First-principles data

When orthorhombic AgGaSeTe (I212121, orthorhombic) is calculated with LDA, the calculated band gap is 0.2 eV.

We ran GFN1-xTB (tight binding) on orthorhombic W3MoS8 (Pmm2, orthorhombic) (-2.4% biaxial strain parallel to (010)) and found that its volume is 16 Å³ per atom.

When orthorhombic Li6CoMnN4 (I222, orthorhombic) (+0.75% biaxial strain parallel to (001)) is calculated with AM05 (remark: doubtful), the density of states within about 0.4 eV of the Fermi level is 0.401 states/eV per atom.

We ran PBEsol on monoclinic Ge4Sn (C2/m, monoclinic) and found that its formation energy is 0.0 eV per atom.

We ran LDA on NbN (Fm-3m) and found that its density of states within about 0.2 eV of the Fermi level is 0.467 states/eV per atom.

When trigonal HgCd2S2Se (P3m1, trigonal) is calculated with PBEsol, the volume is 26 Å³ per atom.

We ran PBEsol on monoclinic Hf2Nb2CN3 (Pm, monoclinic) (+0.75% biaxial strain parallel to (001)) and found that its volume is 11 Å³ per atom.

When orthorhombic YInAl2N4 (Pmmm, orthorhombic) (external pressure of 7.5 GPa) is calculated with GLLB-SC, the calculated band gap is 2.7 eV.

We ran PBEsol on B2 RuTa (Pm-3m) and found that its density is 15.12 g/cm³, its mean distance to the nearest neighbour is 2.720 Å, its lattice constant a is 3.141 Å and its mean distance from the Ta site to its 8 nearest neighbours is 2.720 Å. Experimentally, it has a = 3.187 Å (diffraction). Experimentally, RuTa (L1_0, P4/mmm) has a density of 14.83 g/cm³.

We ran r²SCAN+rVV10 on orthorhombic TlCl (Cmcm, orthorhombic) and found that its volume is 29 Å³ per atom. As measured, TlCl (Pm-3m) has a volume of 29.68 Å³/atom (diffraction).

We ran HSE06@PBE on a sheet of Sb4Se3Te3 (uniaxial strain of +2.25% parallel to the shortest primitive vector) and found that its calculated smallest direct gap is 1.177 eV.

We ran LDA on monoclinic Sc2InAlN4 (P2/m, monoclinic) (remark: doubtful) and found that its hole mass (harmonic mean over directions) is 0.460 m_e.

We ran PBEsol on a sheet of HfSSe (uniaxial strain of +0.8% parallel to the shortest primitive vector) and found that its hole mass (harmonic mean over directions) is 0.191 m_e, its energy relative to the unstrained cell is 0.524 meV/atom and its uniaxial stress, positive in tension is 0.593 N/m.

We ran LDA on tetragonal V3PdCu3In (P4mm, tetragonal) and found that its density of states within about 0.2 eV of the Fermi level is 0.764 states/eV per atom.

We ran HSE06@PBE on MgGeO2 (P4mm) and found that its calculated smallest direct gap is 2.483 eV.

We ran PBE+D3(BJ) on trigonal HfSnSe4 (P-3m1, trigonal) (remark: doubtful: the gap is so narrow that the bands may be inverted) and found that its mean electron effective mass is 0.36 electron masses.

When tetragonal LuCu4Al8 (I4/mmm, tetragonal) is calculated with r2SCAN, the lattice constant a is 8.711 Å, the lattice constant c is 5.059 Å, the density is 5.581 g/cm³ and the mean distance to the nearest neighbour is 2.607 Å.

When monoclinic Li2MnFeO4 (P2, monoclinic) (uniaxial [010] strain of +1.5%) is calculated with optB88-vdW, the largest spin moment on one atom is 3.510 μB.

We ran PBE+D3(BJ) on trigonal W2Mo2Se7Te (P3m1, trigonal) ((0001)-plane biaxial strain: +3%, cell clamped out of plane) and found that its mean electron effective mass is 0.46 electron masses.

When YO (F-43m) (+2% biaxial strain in the (110) plane) is calculated with CHGNet 0.3.0 (machine-learned potential), the energy relative to the unstrained cell is 2.792 meV/atom and the mean in-plane stress, positive in tension is 1.228 GPa.

We ran PBE on CoNi2Cu (P2/m) and found that its density of states within about 0.2 eV of the Fermi level is 1.287 states/eV per atom, its mean Fermi velocity is 2.408 10⁵ m/s, its spin polarisation near the Fermi level is -72.26 % and its largest spin moment on one atom is 1.639 μB.

We ran PBE on hexagonal GaN (P63/mmc, hexagonal) and found that its lowest optical phonon at the zone centre (negative if imaginary) is -48.82 cm⁻¹, its mean electronic relative permittivity is 9.447 and its long-wavelength refractive index (mean over directions) is 3.074. In experiments on GaN (P63mc), the electronic permittivity is 5.35. In experiments on GaN (wurtzite, P63mc), the refractive index is 2.4 (at 555 nm, 300 K).

When rock-salt AlAs (Fm-3m) is calculated with LDA (remark: without LO-TO splitting), the highest zone-center phonon frequency is 194 cm⁻¹. Experiment gives AlAs (zinc blende, F-43m) a highest zone-centre phonon of 363 cm⁻¹ (Raman).

When a sheet of WReSe4 is calculated with optB88-vdW, the work function is 4.5 eV.